Computed values

tetragonal CdSiBi<sub>2</sub>(110) surface (space group I-42d), film thickness 11.5 Å
functional: DFT-r2SCAN
EA: 4.14 eV

Ge(001) surface, 14.4 Å thick hydrogen-passivated film
functional: DFT-HSE06
EA: 3.51 eV

orthorhombic Cd<sub>2</sub>ZnTe<sub>3</sub>(010) surface (space group Imm2), film thickness 6.7 Å
functional: HSE06@PBE
EA: 3.25 eV

LiAlS2 (space group P3m1), (11-20) surface, 11.3 Å film
functional: DFT-PBEsol
EA: 3.70 eV

wurtzite GaP (space group P63mc), (10-10) surface, 13.3 Å film
functional: rSCAN
EA: 3.92 eV
lab value: GaP (F-43m): electron affinity = 3.75 eV

LiZnP, thin (110)-oriented layer, film thickness ~8 Å
functional: DFT-r2SCAN
EA: 2.57 eV

CsF$_4$Sc (space group I$\bar{4}$m2), (1 0 0) face, t$_{film}$ = 12.2 Å
functional: DFT-PBEsol
EA: 2.32 eV

tetragonal SnSiO<sub>4</sub>(100) surface (space group P-42<sub>1</sub>m), film thickness 4.5 Å
functional: DFT-r2SCAN
EA: 4.97 eV

1T-SnSe2 (space group P-3m1), sheet, 1 layer
functional: DFT (LDA)
EA: 5.39 eV
lab value: SnSe2 (P-3m1): electron affinity = 5.18 eV (n-type)

rhombohedral BiSbSe<sub>2</sub>Te (space group R3m), isolated sheet, 3 layers thick
functional: SCAN
EA: 4.85 eV

HfSn2Se6 (space group C2/m), sheet, 2 layers
functional: PBE+D3(BJ)
EA: 5.54 eV

rhombohedral SnGeSSe(11-20) surface (space group R3m), film thickness 8.0 Å
functional: PBE0@PBE
EA: 3.37 eV

trigonal MgHg<sub>2</sub>S<sub>3</sub>(11-20) surface (space group P3m1), film thickness 4.1 Å
functional: HSE06@PBE
EA: 3.80 eV

orthorhombic GaBO<sub>2</sub>S(010) surface (space group Ima2), film thickness 9.0 Å
functional: DFT-PBE
EA: 5.15 eV

3C-SiC(110) surface (space group F-43m), 6.2 Å thick hydrogen-passivated film
functional: r²SCAN+D3(BJ)
EA: 2.50 eV

trigonal InGaAlP<sub>3</sub>(11-20) surface (space group P3m1), film thickness 4.0 Å
functional: DFT-PBE
EA: 3.66 eV

trigonal Sc<sub>2</sub>InGaO<sub>6</sub>(10-10) surface (space group P-3m1), film thickness 8.7 Å
functional: DFT-HSE06
EA: 3.39 eV

orthorhombic SrSnO<sub>3</sub>(001) surface (space group Pnma), film thickness 5.8 Å
functional: PBEsol+D3(BJ)
EA: 3.34 eV

monoclinic Ga<sub>2</sub>GeSiO<sub>7</sub>(010) surface (space group Cm), film thickness 12.4 Å
functional: DFT-PBEsol
EA: 4.93 eV

wurtzite GaN (space group P63mc), (11-20) surface, 14.3 Å film
functional: PBE0@PBE
EA: 3.30 eV
lab value: GaN (P63mc): electron affinity = 4.1 eV (n-type)

trigonal MgCdSSe(11-20) surface (space group P3m1), film thickness 10.4 Å
functional: PBE0@PBE
EA: 3.34 eV

TiO2 (space group Pnma), (010) surface, 7.5 Å film
functional: DFT (LDA)
EA: 4.76 eV
lab value: TiO2 (rutile, P42/mnm): electron affinity = 4 eV (single crystal, derived from Au barrier height, assuming effective mass 9 m0, Au Schottky barrier)

monoclinic GeSiO<sub>4</sub>(010) surface (space group Cc), film thickness 8.9 Å
functional: HSE06@PBE
EA: 5.01 eV

monoclinic Cd<sub>2</sub>ZnS<sub>3</sub>(100) surface (space group C2), film thickness 18.0 Å
functional: DFT-PBE
EA: 4.13 eV

rhombohedral ScZnAlO<sub>4</sub>(11-20) surface (space group R3m), film thickness 8.0 Å
functional: DFT (LDA)
EA: 3.00 eV

monoclinic Zn<sub>4</sub>S<sub>3</sub>Se(010) surface (space group Cm), film thickness 9.8 Å
functional: r²SCAN+rVV10
EA: 3.62 eV

PbCrO4 (space group P21/c), (001) surface, 3.5 Å film
functional: AM05
remark: doubtful
EA: 4.68 eV

Te, thin (10-11)-oriented layer, ~10 Å thick, outermost Te replaced by S
functional: HSE06+D3(BJ)
EA: 5.08 eV

ZnTe (space group F-43m), (110) surface, 10.9 Å film
functional: DFT-PBEsol
EA: 3.68 eV
lab value: ZnTe (cubic, F-43m): electron affinity = 3.5 eV

orthorhombic GeSe, isolated sheet, 2 layers thick
functional: rev-vdW-DF2
EA: 3.73 eV
lab value: GeSe (Pnma): electron affinity = 4.27 eV (ionisation energy less the band gap)

rhombohedral ScInN<sub>2</sub>(11-20) surface (space group R-3m), film thickness 14.8 Å
functional: DFT-PBE
EA: 3.74 eV

HfO2, (010) film, about 8 Å thick, with W for the outermost Hf
functional: DFT-r2SCAN
EA: 3.74 eV